First-principles data

Crystal & Symmetry & Case & Functional & Volume [Å³ per atom] & experiment \\
\hline
Ag1 C2 K1 & P4/mmm & - & DFT (LDA) & 21.9 & - \\
Ni1 O6 Zn5 & C2/m & - & DFT-PBEsol & 9.6 & - \\
beta-PbO2 & P42/mnm & - & DFT-PBEsol & 14.1 & volume 13.88 Å³/atom (diffraction) \\
Ca6 S4 Se1 & C2/m & - & MACE-MPA-0+D3(BJ) (machine-learned potential) & 24.7 & - \\
wolframite-type InTaO4 & - & ε_biax = -1% in the (001) plane & DFT-PBEsol & 11.9 & unstrained InTaO4 (P2/c): volume 11.98 Å³/atom (diffraction) \\
Bi1 Sc1 Zr1 & P4/nmm & - & vdW-DF2 & 26.7 & - \\
Mg4 Se3 Te1 & Pm-3m & ε_biax = +1% in the (111) plane & HISS & 22.2 & - \\
Ca2 F2 Ge1 Te2 & P-4m2 & - & SCAN+rVV10 & 23.2 & - \\
Ga2STe2 & Imm2 & at 4 GPa & PET-MAD-S 1.6 (machine-learned potential) & 25.8 & - \\
anti-rutile Ti2N & - & +0.75% uniaxial deformation along [110] & PET-OMat-S (machine-learned potential) & 12.5 & unstrained Ti2N (P42/mnm): volume 12.37 Å³/atom (diffraction) \\
Be3 Cd1 S3 Se1 & Pmm2 & -3% uniaxial deformation along [100] & MACE-MPA-0 (machine-learned potential) & 17.5 & - \\
Al2 Ga1 In1 N4 & C2/m & 5 GPa & DFT-r2SCAN & 9.5 & - \\